How well do first-principles methods describe MgAgAs-type YAuPb?

Lattice constant a: calculated: PBEsol 6.731 Å; r2SCAN 6.798 Å | experiment: 6.729 Å (quoted from the structure study of Marazza et al.)
Volume: calculated: PET-OMAD-S (machine-learned potential) 25.49 Å³/atom; r2SCAN 26.16 Å³/atom; LDA 24.69 Å³/atom; PET-MAD-S 1.6 (machine-learned potential) 26.21 Å³/atom; r2SCAN+rVV10 25.77 Å³/atom; PBE 26.78 Å³/atom; PBEsol 25.42 Å³/atom; MACE-MPA-0 (machine-learned potential) 26.94 Å³/atom | experiment: 25.39 Å³/atom (diffraction)